{"formula": "CaPb₂Br₆", "case": "Pb_Br⁰ defect (next to 3 Pb) in a sheet, 27 atoms/cell", "xc": "WC", "calculated largest E_g near the Fermi energy [eV]": 1.302, "calculated energy gap between occupied and unoccupied states [eV]": 0.527}
{"formula": "Ba₃Sr₃As₄P₂", "sg": "P6̄2m", "case": "La_Ba defect, on 1 of 9 sublattice sites", "xc": "HSE06", "calculated largest E_g near the Fermi energy [eV]": 0.738, "calculated energy gap between occupied and unoccupied states [eV]": 0.000}
{"formula": "ordered Mg₀.₂₅Hg₀.₇₅Te", "sg": "R3m", "case": "Cd_Hg defect (site 2 of 3), x_Cd = 8.33%", "xc": "HSE06", "calculated largest E_g near the Fermi energy [eV]": 0.495, "calculated energy gap between occupied and unoccupied states [eV]": 0.495}
{"formula": "wolframite-type NiMoO₄", "case": "Cu_Mo defect, on 1 of 4 sublattice sites", "observed": "undoped NiMoO4 (P2/c): band gap 1.7 eV (polycrystal, 295 K, optical reflectance edge)", "xc": "HISS", "remark": "not the ground state", "calculated largest E_g near the Fermi energy [eV]": 1.153, "calculated energy gap between occupied and unoccupied states [eV]": 1.153, "net spin magnetisation per cell [Bohr magnetons]": 5, "maximum local spin moment [Bohr magnetons]": 1.326}
{"formula": "LiAlH4", "sg": "I41/a", "case": "Zn substituting for Al, 10% Zn", "xc": "HSE06", "calculated largest E_g near the Fermi energy [eV]": 4.312, "calculated energy gap between occupied and unoccupied states [eV]": 0.000}
{"formula": "orthorhombic Ba₂SiO₄", "sg": "Pnma", "xc": "HSE06", "calculated largest E_g near the Fermi energy [eV]": 6.465, "calculated energy gap between occupied and unoccupied states [eV]": 6.465}
{"formula": "Y₃AlO₆", "sg": "R3̄", "case": "V_Al⁰ defect (site 1 of 2), 40 atoms/cell", "xc": "r²SCAN", "calculated largest E_g near the Fermi energy [eV]": 5.286, "calculated energy gap between occupied and unoccupied states [eV]": 0.000}
{"formula": "AcZnPO", "sg": "R3̄m", "xc": "PBE0-1/3", "calculated largest E_g near the Fermi energy [eV]": 3.009, "calculated energy gap between occupied and unoccupied states [eV]": 3.009}